Calculated properties

HSE predicts that NASICON-type As$_{3}$NaO$_{12}$Ti$_{2}$ has a calculated E$_{g}$^dir of 4.33 eV.

HSE gives orthorhombic GaK$_{3}$Sb$_{2}$ (No. 72) a calculated E$_{g}$^dir of 1.34 eV and a calculated band-gap energy (incl. SOC) of 1.14 eV.

HSE gives PtVO4 (I41md) a calculated E$_{g}$^dir of 2.37 eV.

In experiments on BeO (wurtzite, P63mc), the band gap is 10.6 eV. HSE predicts that cubic BeO (beryllia) (No. 225) has a calculated E$_{g}$^dir of 10.64 eV.

r2SCAN+rVV10 predicts that cubic AgCl$_{6}$Cs$_{2}$Sc (No. 225) has a calculated E$_{g}$^dir of 3.60 eV.

HSE predicts that tetragonal Ga$_{4}$Sb$_{2}$SeSn (No. 121) has a calculated E$_{g}$^dir of 0.67 eV and a calculated band-gap energy (incl. SOC) of 0.53 eV.

HSE gives tetragonal Mg$_{2}$P$_{4}$SiSn (No. 82) a calculated E$_{g}$^dir of 2.33 eV, a calculated band-gap energy (incl. SOC) of 2.32 eV, a density of 2.90 g cm⁻³ and a signed distance to the hull of all other phases (positive above) of 5 meV/atom.

HSE gives orthorhombic AlCaNdO$_{4}$ (No. 62) (remark: 4f levels left out) a calculated E$_{g}$^dir of 5.52 eV.

HSE gives monoclinic CrGeS$_{3}$SeTl (No. 11) a calculated E$_{g}$^dir of 1.81 eV and a calculated band-gap energy (incl. SOC) of 1.31 eV.

HSE gives CdZnS2 (P-4m2) a calculated E$_{g}$^dir of 2.52 eV, a calculated band-gap energy (incl. SOC) of 2.49 eV, a density of 4.45 g cm⁻³ and a signed distance to the hull of all other phases (positive above) of 18 meV/atom.

HSE gives Bi3Mo4As3Te8 (P3) a calculated E$_{g}$^dir of 1.18 eV and a calculated band-gap energy (incl. SOC) of 0.58 eV.

HSE gives monoclinic MgV$_{2}$O$_{6}$ (magnesium metavanadate) (No. 15) a calculated E$_{g}$^dir of 4.49 eV.

HSE gives tetragonal Be$_{4}$O$_{5}$Zn (No. 82) a calculated E$_{g}$^dir of 6.89 eV.

HSE gives monoclinic LiO$_{6}$SnWY (No. 4) a calculated E$_{g}$^dir of 2.71 eV.

In the lab, Bi2Al4O9 (Pbam) shows a density of 6.12 g/cm³. HSE gives Bi2Al4O9 (Pbam) a calculated E$_{g}$^dir of 4.19 eV, a density of 6.21 g cm⁻³ and a signed distance to the hull of all other phases (positive above) of -27 meV/atom.

HSE predicts that monoclinic Ba$_{2}$Ge$_{3}$KSbSe (No. 12) has a calculated E$_{g}$^dir of 1.26 eV and a calculated band-gap energy (incl. SOC) of 1.18 eV.

In the lab, SrCdGeS4 (Ama2) shows a band gap of 2.6 eV (powder). HSE gives SrCdGeS4 (Ama2) a calculated E$_{g}$^dir of 3.35 eV and a calculated band-gap energy (incl. SOC) of 3.34 eV.

HSE06+D3 predicts that tetragonal BeCd$_{2}$Te$_{4}$Zn (No. 82) has a calculated E$_{g}$^dir of 2.47 eV, a calculated band-gap energy (incl. SOC) of 2.17 eV, a density of 5.92 g cm⁻³ and a signed distance to the hull of all other phases (positive above) of 13 meV/atom.

r2SCAN+rVV10 predicts that orthorhombic As$_{3}$Ga$_{3}$HgSe$_{2}$Zn (No. 29) has a calculated E$_{g}$^dir of 0.80 eV.

HSE gives monoclinic La$_{3}$LiO$_{12}$Sb$_{2}$SrZn (No. 4) a calculated E$_{g}$^dir of 5.12 eV and a calculated band-gap energy (incl. SOC) of 5.05 eV.

HSE gives monoclinic HgI$_{3}$Rb (No. 14) a calculated E$_{g}$^dir of 3.08 eV.

When MgSiO3 (enstatite, Pbca) is measured, the band gap is 8.8 eV (300 K, normal-incidence specular reflectance). HSE predicts that orthorhombic MgSiO$_{3}$ (magnesium metasilicate) (No. 60) has a calculated E$_{g}$^dir of 6.63 eV.

Experiment gives CaO (NaCl structure, Fm-3m) a smallest direct gap of 6.88 eV (2 K, at X). Experiment gives CaO (lime, cubic, Fm-3m) a density of 3.4 g/cm³. HSE gives hexagonal CaO (quicklime) (No. 194) a calculated E$_{g}$^dir of 5.83 eV, a density of 3.36 g cm⁻³ and a signed distance to the hull of all other phases (positive above) of 86 meV/atom.

HSE gives Zn5InGaO8 (P2/m) a calculated E$_{g}$^dir of 2.76 eV.

HSE gives monoclinic ClO$_{5}$YZr$_{2}$ (No. 14) a calculated E$_{g}$^dir of 5.37 eV.

HSE gives trigonal C$_{6}$GeSi$_{5}$ (No. 157) a calculated E$_{g}$^dir of 3.20 eV.

Measurements on KBiO3 (phase not stated) find a band gap of 2.04 eV. HSE gives KSbO3-type potassium bismuthate a calculated E$_{g}$^dir of 2.18 eV and a calculated band-gap energy (incl. SOC) of 2.15 eV.

As measured, Nb2O5 (orthorhombic, Pbam) has a band gap of 3.5 eV. HSE gives tetragonal Nb$_{2}$O$_{5}$ (niobium(V) oxide) (No. 92) a calculated E$_{g}$^dir of 4.42 eV.

HSE predicts that trigonal Se$_{2}$TeZn$_{3}$ (No. 156) has a calculated E$_{g}$^dir of 1.42 eV and a calculated band-gap energy (incl. SOC) of 1.11 eV.

HSE gives rhombohedral BNOSr (No. 161) a calculated E$_{g}$^dir of 4.74 eV, a calculated band-gap energy (incl. SOC) of 4.73 eV, a density of 4.13 g cm⁻³ and a signed distance to the hull of all other phases (positive above) of 25 meV/atom.

HSE gives tetragonal CsN$_{3}$Zr$_{2}$ (No. 139) a calculated E$_{g}$^dir of 1.91 eV, a calculated band-gap energy (incl. SOC) of 1.86 eV, a density of 6.05 g cm⁻³ and a signed distance to the hull of all other phases (positive above) of 70 meV/atom.

Experiment gives In2Se3 (phase not stated) a smallest direct gap of 1.42 eV (direct). r2SCAN+rVV10 predicts that In2Se3 (Fddd) has a calculated E$_{g}$^dir of 0.83 eV.